DFT results

When rhombohedral ordered AlP0.5As0.5 (R3m, #160) is calculated with LDA (remark: without LO-TO splitting), the highest Γ-point phonon frequency is 449 1/cm.
We ran PET-OMat-S (machine-learned potential) on hexagonal CdTe and found that its mean atomic volume is 36.4 Å^3/atom. As measured, CdTe (F-43m) has a volume of 34.01 Å³/atom (diffraction).
When BN (P-6m2) (-2% biaxial strain in the (0001) plane) is calculated with rev-vdW-DF2, the C11 is 1003 GPa, the C12 is 282.2 GPa, the C13 is 10.78 GPa, the C33 is 36.52 GPa and the C44 is -6.20 GPa.
When tetragonal GaBP2 (P-4m2, #115) is calculated with GGA-PBEsol, the compression modulus is 117 GPa.
We ran r²SCAN on tetragonal WTa2Pt (P4/mmm, #123) and found that its Debye characteristic temperature from elastic data is 285.8 K.
We ran GGA-PBEsol on rock-salt BaSe (Fm-3m) (-2% uniaxial strain along [111]) and found that its a is 6.551 Å, its volumetric mass density is 5.112 g/cm3, its avg. NN distance r_NN is 3.276 Å, its smallest first-neighbour distance of barium is 3.276 Å, its maximum first-shell bond length around barium is 3.276 Å and its average lateral strain is 0.670 %. Measurements on unstrained BaSe (Fm-3m) find a = 6.59 Å (powder, X-ray diffraction). Measurements on unstrained BaSe (cubic, Fm-3m) find a density of 5.02 g/cm³ (298 K).
We ran PET-OMat-S (machine-learned potential) on trigonal GaAl2P2Sb (P3m1, #156) and found that its C44 is 32.22 GPa, its Voigt-Reuss-Hill Poisson ratio ν_VRH is 0.261, its estimated Vickers hardness (empirical correlation) is 5.569 GPa, its isotropic aggregate V_P is 5.624 km s⁻¹, its transverse sound velocity v_t of the polycrystalline aggregate is 3.196 km s⁻¹ and its Debye characteristic temperature from elastic data is 369.0 K.
We ran GGA-PBEsol on RbYS2 (R-3m) and found that its C33 is 83.51 GPa, its C44 is 28.26 GPa, its Voigt-Reuss-Hill Poisson ratio ν_VRH is 0.243, its isotropic aggregate V_P is 4.761 km s⁻¹, its transverse sound velocity v_t of the polycrystalline aggregate is 2.773 km s⁻¹ and its Debye characteristic temperature from elastic data is 307.6 K.